* Ni2BC [Pmma], 1 + 1 superlattice: PBEsol atomic volume 8 Å3/atom
* HfMoCN [#164], SL with (m, n) = (4, 4): PET-OMAD-S (machine-learned potential) atomic volume 11 Å3/atom
* GeSc₂Se₂Te₂, two-dimensional (2D) nanosheet: optB88-vdW (remark: doubtful) ionization potential (IP) 5.5 eV
* MnP-type PdGe: PBE heat of formation -0.5 eV atom⁻¹
* In₂AlBN₄ [#156], SL with (m, n) = (2, 2): r2SCAN (remark: doubtful: it includes the strain energy of another functional's geometry) heat of formation -0.3 eV atom⁻¹
* CoNiCu intermetallic [#156]: r2SCAN mean density of states in a window of roughly ±0.4 eV centred on E_F 0.879 states/eV per atom, spin polarisation in the vicinity of the Fermi level -68.84 %, largest single-site spin moment (m_max) 2.004 μB
* α-SnO [P4/nmm]: PBE+D3(BJ) atomic volume 17 Å3/atom [observed: volume 17.46 Å³/atom (diffraction)]
* molybdenum selenide MoSe₂, two-dimensional (2D) nanosheet: PET-OMAD-S+D3(BJ) (machine-learned potential) heat of formation -0.5 eV atom⁻¹
* TiMoSiGe [#156], SL with (m, n) = (1, 1): r2SCAN atomic volume 15 Å3/atom
* zinc-blende InSb: PET-OMat-S (machine-learned potential) atomic volume 36 Å3/atom [observed: volume 33.85 Å³/atom (diffraction)]
* VTeSe, two-dimensional (2D) nanosheet, bilayer, 180° twist, Se on top of V: PBE largest single-site spin moment (m_max) 0.862 μB
* Be2YNbGe2 [P-3m1]: PET-OMAD-S (machine-learned potential) single-crystal elastic constant C44 113.3 GPa, Γ-point frequency of the computational cell's topmost phonon branch 614.0 cm^-1